Simulation summary

ordered W0.5Mo0.5Se2 (Pmma, No. 51); PBE+rVV10L; computed band gap 0.86 eV [observed: W0.5Mo0.5Se2 (monolayer, P63/mmc): optical gap = 1.65 eV (monolayer, 12 K, photoluminescence)]
AgAlCl4 (P-1, No. 2); PBE; mean electron mass 0.40 electron masses
MgAl2O4 spinel (Fd-3m); LDA; volume 9.2 Å³ per atom [observed: volume = 9.45 Å³/atom (diffraction)]
PtPdNi2 (Pmmm); PBE; volume 13.3 Å³ per atom
TaNb2C3 (P-3m1), Mo substituting for Nb, 1 in 8; PBEsol; density of states within about 0.4 eV of the Fermi level 0.343 states/eV per atom
CuZnO2 (P3m1, No. 156); PBE+U; computed band gap 0.00 eV
Sn3GeSi8 (Cm, No. 8), V_Si⁰ defect (site 1 of 8), vs. pure elements, 36 atoms/cell; PBEsol (remark: doubtful); defect formation energy 1.40 eV
(010) CsI3 surface (Pnma, No. 62), 10.2 Å thick layer; PBEsol; ionization potential 5.60 eV
HfZr2Se6 (R-3), sheet, 1 layer; PBE0@PBE; computed band gap 1.91 eV
HfTiN2Cl2 (P2_1/m, No. 11), 2D sheet, 2-layer-thick film; HSE06; electron affinity 4.80 eV
(111) fcc Ni surface, 8.1 Å thick layer; MEAM (force field); surface energy 1.60 J/m² [observed: Ni (Fm-3m): mean surface energy = 2.28 J/m²]
ScSbSeTe2 (R3m), under -1% of biaxial strain in the (0001) plane (on the ordered crystal's own axes); r2SCAN (remark: doubtful); density of states within about 0.4 eV of the Fermi level 0.036 states/eV per atom